First-principles data

- PbFCl-type BaFBr, -1.2% uniaxial strain along [110]: GGA-PBE calculated band gap 4.76 eV; vs expt.: unstrained BaFBr (P4/nmm): band gap = 8.3 eV (excitation spectrum threshold)
- ordered In0.8Al0.2P (space group R3m), -1% uniaxial strain along [0001]: GGA-PBEsol mean transverse strain 0.237 %
- Co3Ni4Fe (space group P2/m): GGA-PBE net magnetic moment 1.29 μB/atom
- Sr2CaCl6 (space group I4/mmm), on the lattice of Ba2CaCl6: GGA-PBE mean distance to the nearest neighbour 2.826 Å, mean distance from the Sr site to its 4 nearest neighbours 3.007 Å
- In4Ga2P3As3 (space group Cm), -1.5% biaxial strain in the (001) plane: PET-MAD-S 1.6 (machine-learned potential) energy relative to the unstrained cell 4.649 meV/atom, mean in-plane stress, positive in tension -2.016 GPa
- TiMo2NbS8 (space group P3m1), -1% uniaxial strain along [1-100]: optB88-vdW density of states within about 0.4 eV of the Fermi level 0.282 states/eV per atom, energy relative to the unstrained cell 0.917 meV/atom, uniaxial stress, positive in tension -1.647 GPa
- In3GaAl2N6 (space group Cm), +1% biaxial strain in the (100) plane: GGA-PBE longest distance from Al to its first shell of neighbours 1.981 Å, strain normal to the (100) plane -0.826 %
- double perovskite Ba2ScSbO6: r2SCAN meta-GGA volume 13.9 Å³/atom
- FeTe (space group P63/mmc): GGA-PBE (remark: not the ground state) formation energy 0.19 eV/atom
- Na3Cu2F5 (space group I4/mmm): GGA-PBEsol formation energy -1.92 eV/atom
- NbSTe (space group R3m): SCAN (remark: doubtful: it includes the strain energy of another functional's geometry) formation energy -0.81 eV/atom
- FeTeSe (space group Pmn21): GGA-PBEsol shear modulus (Hill average) 88.96 GPa, Young's modulus (Hill average) 214.7 GPa, Poisson's ratio (Hill average) 0.207, longitudinal speed of sound in a polycrystal 5.477 km/s, transverse speed of sound in a polycrystal 3.331 km/s